r²SCAN+rVV10 gives SbTe (P-3m1) a mean atomic volume of 32 Å³ per atom. HSE06@PBE predicts that LaTaO4 (lanthanum orthotantalate) (P-4m2) (in the YTaO4 lattice) has a calculated direct band gap of 3.795 eV. GGA-PBEsol gives BaSrZr2O6 (R3m) a theoretical density of 5.802 g cm⁻³, an average nearest-neighbor distance of 2.208 Å, an a of 5.878 Å, a lattice constant c of 14.45 Å and a Zr-site bond length averaged over the 6 nearest neighbours of 2.082 Å. MACE-MPA-0 (machine-learned potential) gives NbO (Pm-3m) (+2% biaxial strain in the (001) plane, other dimensions held) (remark: without LO-TO splitting) a maximum zone-center phonon frequency (no LO-TO splitting) of 435 1/cm. r²SCAN predicts that hexagonal WO3 (P6/mmm) has a K_0 of 195 GPa. As measured, WO3 (P21/c) has a bulk modulus of 27 GPa. MACE-MPA-0 (machine-learned potential) predicts that NiCo2Sn2 (P3m1) has a ΔH_f of 0.0 eV per atom. LDA predicts that 2H-tungsten(IV) selenide (under 1.5 GPa pressure) has a mean atomic volume of 19 Å³ per atom. Measurements on WSe2 (P63/mmc) at ambient pressure find a volume of 20.15 Å³/atom (diffraction). MACE-MPA-0 (machine-learned potential) gives Co2GeSi2 (I4/mmm) a ΔH_f of -0.1 eV per atom. MACE-MPA-0 (machine-learned potential) predicts that B3AlN2Sb2 (P3m1) has a mean atomic volume of 13 Å³ per atom. GGA-PBEsol gives PbFe2TiO6 (R3) a mean atomic volume of 11 Å³ per atom. GGA-PBEsol gives rutile-type silicon(IV) oxide a mean atomic volume of 8 Å³ per atom. In the lab, SiO2 (P42/mnm) shows a volume of 7.76 Å³/atom (diffraction). PET-OMat-S (machine-learned potential) predicts that MnPdPtNi (Pmmm) has a ΔH_f of -0.3 eV per atom. PBE+D3(BJ) gives δ-GaSe (P63mc) a mean atomic volume of 25 Å³ per atom. In experiments on it, the volume is 24.41 Å³/atom (diffraction). PBE+D3(BJ) predicts that InGa3TeSe3 (P3m1) ((0001) biaxial strain, ε_∥ = -2.4%, ε_⊥ = 0) has a hole effective mass m_h* harmonically averaged over directions of 0.230 m_0. GGA-PBE gives Tm2Co3B6 (Cmmm) an a of 7.640 Å, a length of lattice vector b of 8.497 Å and a lattice constant c of 3.456 Å. CHGNet 0.3.0 (machine-learned potential) gives MnVAsP (P3m1) (under 6 GPa pressure) a mean atomic volume of 13 Å³ per atom. GGA-PBEsol gives MgZnO2 (C2/m) (+2% [001] uniaxial strain) an elastic strain energy of 2.704 meV atom⁻¹ and a uniaxial stress (tension positive) of 4.687 GPa. GGA-PBE gives TaTiSi2 (Pmmm) a calculated band-gap energy of 0.0 eV. rev-vdW-DF2 gives Sn2Ge2Se3Te (Pm) a calculated direct band gap of 0.539 eV. GGA-PBEsol predicts that WN (tungsten mononitride) (P63mc) has a theoretical density of 14.23 g cm⁻³, an average nearest-neighbor distance of 1.986 Å, an a of 2.885 Å, a lattice constant c of 6.405 Å and a minimum pair distance r_min around W sites of 1.986 Å. Experiment gives WN (phase not stated) a density of 15940 kg/m³. HSE gives Cs5Cd2As3 (I4/mmm) a calculated band-gap energy of 0.0 eV. GGA-PBE gives chalcopyrite AgGaS2 (I-42d) (+2% biaxial strain in the (001) plane, other dimensions held) a conduction-band effective mass of 0.13 m_0. WC gives SnO2 (tin(IV) oxide) (P6222) a conduction-band effective mass of 0.34 m_0. When SnO2 (P42/mnm) is measured, the electron mass is 0.3 m_e (density-of-states). GGA-PBEsol gives ilmenite-type LiNbO3 (R-3) (at 4 GPa) a mean atomic volume of 11 Å³ per atom. Experimentally, LiNbO3 (R-3) at ambient pressure has a volume of 11.26 Å³/atom (diffraction). AM05 gives dinickel orthosilicate spinel (under biaxial strain of +2.4% in the (111) plane) a calculated band-gap energy of 0.3 eV. GGA-PBEsol predicts that ScBN2 (P3m1) has a ΔH_f of -0.8 eV per atom. MACE-MPA-0 (machine-learned potential) predicts that PtFe (Pm-3m) (in the CoFe lattice) (remark: without LO-TO splitting) has a maximum zone-center phonon frequency (no LO-TO splitting) of 293 1/cm. WC gives HfV3O8 (Cmmm) a N(E) within ~0.4 eV of E_F of 0.423 states/eV per atom, a DOS spin polarization near E_F of 90.99 % and a largest atomic spin magnetic moment of 0.923 μB. GGA-PBEsol gives TaW2CN2 (Amm2) a N(E) within ~0.2 eV of E_F of 0.332 states/eV per atom. GGA-PBE predicts that PdMn (P4/mmm) (in the NiMn lattice) (remark: doubtful) has an avg. Fermi velocity v_F of 4.441 10⁵ m/s. PBE0 gives NbBr4 (niobium(IV) bromide) (C2/m) (under biaxial strain of +3% in the (100) plane) a calculated band-gap energy of 2.4 eV. MACE-MPA-0 (machine-learned potential) gives TaGe2Sb (R3m) (remark: doubtful: it relaxed to a cell whose proportions differ from the given one's by over 8%) a lowest optical phonon frequency at Γ (imaginary shown as negative) of 71.30 1/cm.